{"compound": "2H-silicon carbide", "system": "at 5 GPa", "method": "PBEsol on HSE06 bands with spin–orbit coupling", "remark": "doubtful", "in-plane (basal) electron mobility at 300 K [cm2/V·s]": 1362, "expt.": "SiC (6H, P63mc): electron mobility = 400 cm²/(V s) (in the basal plane, donor doping 1e16 cm-3)"}
{"compound": "magnesium germanium nitride", "space_group": "R3̄m", "method": "HSE06@PBE", "computed smallest direct gap [eV]": 4.159, "expt.": "MgGeN2 (Pna21): band gap = 4.28 eV (film, optical transmittance)"}
{"compound": "zinc-blende aluminum phosphide", "system": "(001) biaxial strain, ε = +3%", "method": "DFT-PBEsol", "computed energy band gap [eV]": 1.13, "expt.": "unstrained AlP (F-43m): band gap = 2.45 eV (300 K, indirect)"}
{"compound": "potassium bromide", "space_group": "Fm3̄m", "system": "at the lattice parameters of RbBr", "method": "PBE+SOC", "m_e* [m_e]": 0.40, "expt.": "unstrained KBr (Fm-3m): electron mass = 0.7 m_e (polaron mass, low temperature, cyclotron resonance)"}